Task: estimate the PBEsol+SOC result for the platinum telluride Pt2Te (P6_3/mmc).
Answer: resistivity at 300 K (a) 19 μΩ cm and resistivity at 300 K (c) 17 μΩ cm

Task: estimate the DFT (r2SCAN) result for ScPdGa (Pnma).
Answer: resistivity at 300 K (a) 35 μΩ cm, resistivity at 300 K (b) 37 μΩ cm and resistivity at 300 K (c) 48 μΩ cm

Task: estimate the DFT (PBEsol) result for ZrAl3-type MnPd3.
Answer: resistivity at 300 K (a) 12 μΩ cm and resistivity at 300 K (c) 55 μΩ cm

As measured, CaBi2 (Cmcm) has a resistivity of 47.34 μΩ cm (single crystal, 300 K, PPMS).
Q: What does PBEsol+SOC give for the Ca-Bi compound CaBi2 (Cmcm)?
A: The resistivity at 300 K (a) is 43 μΩ cm, the resistivity at 300 K (b) is 140 μΩ cm and the resistivity at 300 K (c) is 46 μΩ cm.

Task: estimate the DFT (PBEsol) result for hexagonal Laves phase HfFe2.
Answer: resistivity at 300 K (a) 56 μΩ cm and resistivity at 300 K (c) 40 μΩ cm

Task: estimate the DFT (r2SCAN) result for Zr5Si4 (P41212).
Answer: resistivity at 300 K (a) 67 μΩ cm and resistivity at 300 K (c) 150 μΩ cm

Task: estimate the DFT (r2SCAN) result for ZrAgSn2 (P4/nmm).
Answer: resistivity at 300 K (a) 26 μΩ cm and resistivity at 300 K (c) 45 μΩ cm

Q: What does DFT (r2SCAN) give for the Sc-Ni-Sn compound Sc2Ni2Sn (P4/mbm)?
A: The resistivity at 300 K (a) is 46 μΩ cm and the resistivity at 300 K (c) is 15 μΩ cm.

Q: What does PBEsol+SOC give for CaSb2 (P21/m)?
A: The resistivity at 300 K (a) is 26 μΩ cm, the resistivity at 300 K (b) is 130 μΩ cm and the resistivity at 300 K (c) is 26 μΩ cm.

Measurements on AlTi4N3 (P63/mmc) find a resistivity of 200 μΩ cm (ceramic) and a resistivity of 261 μΩ cm (295 K, research group's compilation).
Q: What does DFT (r2SCAN) give for the aluminum titanium nitride AlTi4N3 (P6_3/mmc)?
A: The resistivity at 300 K (a) is 46 μΩ cm and the resistivity at 300 K (c) is 44 μΩ cm.

Task: estimate the DFT (r2SCAN) result for the yttrium gallium phosphide Y2GaP (Cmcm).
Answer: resistivity at 300 K (a) 27 μΩ cm, resistivity at 300 K (b) 240 μΩ cm and resistivity at 300 K (c) 28 μΩ cm

Task: estimate the DFT (r2SCAN) result for CaAg2Ge2 (I4/mmm).
Answer: resistivity at 300 K (a) 14 μΩ cm and resistivity at 300 K (c) 8.5 μΩ cm

Task: estimate the DFT (r2SCAN) result for the zirconium tin boride Zr5Sn3B (P6_3/mcm).
Answer: resistivity at 300 K (a) 110 μΩ cm and resistivity at 300 K (c) 29 μΩ cm

Q: What does DFT (r2SCAN) give for MgB (R-3m)?
A: The resistivity at 300 K (a) is 5.0 μΩ cm and the resistivity at 300 K (c) is 8.3 μΩ cm.

Task: estimate the DFT (r2SCAN) result for the Dy-Pd-In compound DyPdIn (P-62m).
Answer: resistivity at 300 K (a) 86 μΩ cm and resistivity at 300 K (c) 32 μΩ cm

Task: estimate the DFT (r2SCAN) result for Ag3BiSe4 (I-42m).
Answer: resistivity at 300 K (a) 120 μΩ cm and resistivity at 300 K (c) 180 μΩ cm

Q: What does DFT (PBEsol) give for semi-Heusler copper manganese antimonide?
A: The resistivity at 300 K (a) is 72 μΩ cm and the resistivity at 300 K (c) is 53 μΩ cm.

Task: estimate the DFT (PBEsol) result for CoPd8 (I4/mmm).
Answer: resistivity at 300 K (a) 5.7 μΩ cm and resistivity at 300 K (c) 5.0 μΩ cm

Q: What does DFT (r2SCAN) give for Zr4AlC2S (P-6m2)?
A: The resistivity at 300 K (a) is 21 μΩ cm and the resistivity at 300 K (c) is 56 μΩ cm.

Measurements on ZrSi (Pnma) find a resistivity of 49.4 μΩ cm (B27).
Task: estimate the DFT (r2SCAN) result for alpha-zirconium monosilicide (Pnma).
Answer: resistivity at 300 K (a) 20 μΩ cm, resistivity at 300 K (b) 20 μΩ cm and resistivity at 300 K (c) 19 μΩ cm

Task: estimate the DFT (PBEsol) result for Ti5P3 (Pnma).
Answer: resistivity at 300 K (a) 230 μΩ cm, resistivity at 300 K (b) 150 μΩ cm and resistivity at 300 K (c) 190 μΩ cm

Task: estimate the DFT (r2SCAN) result for the Ca-Pd compound Ca3Pd (Pnma).
Answer: resistivity at 300 K (a) 24 μΩ cm, resistivity at 300 K (b) 35 μΩ cm and resistivity at 300 K (c) 23 μΩ cm

Task: estimate the DFT (r2SCAN) result for the zirconium gallium nitride Zr10Ga6N (P-31m).
Answer: resistivity at 300 K (a) 270 μΩ cm and resistivity at 300 K (c) 100 μΩ cm

Task: estimate the PBEsol+SOC result for D022 TaNi3.
Answer: resistivity at 300 K (a) 8.7 μΩ cm and resistivity at 300 K (c) 13 μΩ cm